DFT results

## Sc2FeAlC in P4/mmm, tetragonal, external pressure of 6 GPa
r²SCAN+rVV10 results
electronic DOS in a window of about ±0.2 eV centered on the Fermi energy: 0.466 states/eV per atom

## LaPdSn2 in Cmcm, orthorhombic
HSE12+SOC results
remark: doubtful: the k-mesh, or the interpolation on it, may be too coarse
electronic DOS in a window of about ±0.2 eV centered on the Fermi energy: 0.330 states/eV per atom

## Ti4N3SO in Cm
DFT (r2SCAN) results
electronic DOS in a window of about ±0.2 eV centered on the Fermi energy: 0.392 states/eV per atom

## Nb2MnFeIr2Al2 in P-4m2, +0.75% biaxial strain in the (001) plane
HISS results
remark: doubtful: the cells may be in different spin or electronic states, so their differences needn't come from the stated change
electronic DOS in a window of about ±0.2 eV centered on the Fermi energy: 0.114 states/eV per atom
spin polarisation of the electronic states near the Fermi level: 97.15 %
maximum spin magnetic moment on a single atom: 1.876 μ_B

## hcp Ni
DFT (r2SCAN) results
electronic DOS in a window of about ±0.2 eV centered on the Fermi energy: 1.513 states/eV per atom
average band velocity magnitude at E_F: 2.743 10⁵ m/s
spin polarisation of the electronic states near the Fermi level: -80.66 %
maximum spin magnetic moment on a single atom: 0.721 μ_B
lab value: Ni (Fm-3m): ordered moment = 0.62 μB (for Ni, neutron scattering)

## Fe2CoPd in I4/mmm, tetragonal, fixed Fe2CoNi cell
DFT (PBEsol) results
electronic DOS in a window of about ±0.2 eV centered on the Fermi energy: 1.214 states/eV per atom
average band velocity magnitude at E_F: 2.764 10⁵ m/s
spin polarisation of the electronic states near the Fermi level: 8.31 %
maximum spin magnetic moment on a single atom: 2.374 μ_B
MAE (positive for easy axis): 0.014 meV atom⁻¹
magneto-crystalline anisotropy energy (MAE) per volume (positive values favour an easy axis): 0.205 MJ/m³

## Cd7Cu in Fmmm, on the lattice of Ag7Cu
hybrid DFT (HSE06) results
electronic DOS in a window of about ±0.2 eV centered on the Fermi energy: 0.274 states/eV per atom

## Ti4CN3 in Cmmm, orthorhombic, +1.6% axial strain in the [010] direction
DFT (LDA) results
electronic DOS in a window of about ±0.2 eV centered on the Fermi energy: 0.374 states/eV per atom

## CaRuSi3 in Cmmm, orthorhombic
DFT (r2SCAN) results
electronic DOS in a window of about ±0.2 eV centered on the Fermi energy: 0.437 states/eV per atom

## La2Ir4GaGe3 in P-4m2, on the lattice of La2Ir4GaSi3
vdW-DF-C09 results
electronic DOS in a window of about ±0.2 eV centered on the Fermi energy: 0.594 states/eV per atom

## CaFeNiSi2 in I-4m2, -3% biaxial strain in the (001) plane, other dimensions held
hybrid DFT (HSE06) results
electronic DOS in a window of about ±0.2 eV centered on the Fermi energy: 0.239 states/eV per atom
E_strained − E_unstrained: 28.80 meV atom⁻¹
average in-plane stress (tensile positive): -11.01 GPa

## MoCo4Al5 in P4/mmm, tetragonal
hybrid DFT (HSE06) results
electronic DOS in a window of about ±0.2 eV centered on the Fermi energy: 0.281 states/eV per atom

## CeNi in Cmcm, orthorhombic
OFR2 results
electronic DOS in a window of about ±0.2 eV centered on the Fermi energy: 2.181 states/eV per atom
average band velocity magnitude at E_F: 1.638 10⁵ m/s

## TiW2NiSi4 in Pm, +2.4% uniaxial strain along [010], other dimensions held
r²SCAN+rVV10 results
electronic DOS in a window of about ±0.2 eV centered on the Fermi energy: 0.621 states/eV per atom
E_strained − E_unstrained: 6.232 meV atom⁻¹
stress along the uniaxial loading direction (positive for tension): 5.931 GPa

## Sc4ZrAg in P4/mmm
r²SCAN+SOC results
electronic DOS in a window of about ±0.2 eV centered on the Fermi energy: 1.390 states/eV per atom

## HfInS2 in R-3m, rhombohedral
DFT (PBEsol) results
electronic DOS in a window of about ±0.2 eV centered on the Fermi energy: 0.397 states/eV per atom
average band velocity magnitude at E_F: 6.249 10⁵ m/s
Voigt–Reuss–Hill shear modulus: 15.98 GPa
Young's modulus (Voigt–Reuss–Hill average): 42.65 GPa
c11: 102.3 GPa
c12: 29.65 GPa

## Ru2Ni3Al3Si2 in Amm2, orthorhombic, +3% equibiaxial strain in (001), other strain components zero
hybrid DFT (HSE06) results
electronic DOS in a window of about ±0.2 eV centered on the Fermi energy: 0.193 states/eV per atom
E_strained − E_unstrained: 31.23 meV atom⁻¹
average in-plane stress (tensile positive): 12.92 GPa

## In3Al2N4Sb in R3m, at 3 GPa
rSCAN results
electronic DOS in a window of about ±0.2 eV centered on the Fermi energy: 0.122 states/eV per atom

## CePt4In in F-43m, +2% biaxial strain in the (001) plane
r²SCAN+SOC results
electronic DOS in a window of about ±0.2 eV centered on the Fermi energy: 0.902 states/eV per atom

## ZrIrGa5 in P4/mmm, tetragonal, +2% biaxial strain parallel to (001)
v2-sregTM results
electronic DOS in a window of about ±0.2 eV centered on the Fermi energy: 0.413 states/eV per atom

## ScZrBi in I4/mmm, tetragonal, -1.5% biaxial strain parallel to (110)
DFT (LDA) results
electronic DOS in a window of about ±0.2 eV centered on the Fermi energy: 1.087 states/eV per atom

## PtNi2Pb4 in R-3m, rhombohedral
mTASK results
electronic DOS in a window of about ±0.2 eV centered on the Fermi energy: 0.416 states/eV per atom

## Hf5Al in P-62m, hexagonal, fixed Ti5Al cell
DFT (r2SCAN) results
electronic DOS in a window of about ±0.2 eV centered on the Fermi energy: 0.529 states/eV per atom

## PtPd3Ga4 in R3, rhombohedral
LDA (VWN) results
electronic DOS in a window of about ±0.2 eV centered on the Fermi energy: 0.247 states/eV per atom

## HfNbGe2 in P-6m2, hexagonal, external pressure of 5 GPa
v2-sregTM results
electronic DOS in a window of about ±0.2 eV centered on the Fermi energy: 0.508 states/eV per atom
average band velocity magnitude at E_F: 5.273 10⁵ m/s

## GeSb2Se2Te2 in R-3m, at 2 GPa
DFT (r2SCAN) results
electronic DOS in a window of about ±0.2 eV centered on the Fermi energy: 0.440 states/eV per atom

## RbPdF6 in R-3m
SCAN results
electronic DOS in a window of about ±0.2 eV centered on the Fermi energy: 1.240 states/eV per atom

## V2Fe3Pt3 in Pmmm, orthorhombic
DFT (r2SCAN) results
remark: doubtful
electronic DOS in a window of about ±0.2 eV centered on the Fermi energy: 0.551 states/eV per atom
spin polarisation of the electronic states near the Fermi level: -77.44 %
maximum spin magnetic moment on a single atom: 3.010 μ_B

## LuGeSi in Cmcm, orthorhombic, fixed YGeSi cell
DFT (PBEsol) results
electronic DOS in a window of about ±0.2 eV centered on the Fermi energy: 0.405 states/eV per atom
Voigt–Reuss–Hill shear modulus: 48.94 GPa
Young's modulus (Voigt–Reuss–Hill average): 117.1 GPa
Poisson's ratio (Voigt–Reuss–Hill average): 0.196
longitudinal acoustic velocity (polycrystalline average): 4.126 km/s
polycrystalline shear wave velocity: 2.536 km/s

## Ba2TiTaO6 in Fm-3m, cubic, external pressure of 1.5 GPa
r²SCAN-L results
electronic DOS in a window of about ±0.2 eV centered on the Fermi energy: 0.233 states/eV per atom

## In2Cu2BiSb in P-4m2, tetragonal, external pressure of 2 GPa
DFT (PBEsol) results
remark: doubtful: the k-mesh, or the interpolation on it, may be too coarse
electronic DOS in a window of about ±0.2 eV centered on the Fermi energy: 0.494 states/eV per atom

## TiMnPdCd in Pmmm, orthorhombic, -1.5% biaxial strain parallel to (010)
DFT (r2SCAN) results
remark: doubtful
electronic DOS in a window of about ±0.2 eV centered on the Fermi energy: 0.694 states/eV per atom
average band velocity magnitude at E_F: 3.551 10⁵ m/s
spin polarisation of the electronic states near the Fermi level: -16.82 %
maximum spin magnetic moment on a single atom: 3.199 μ_B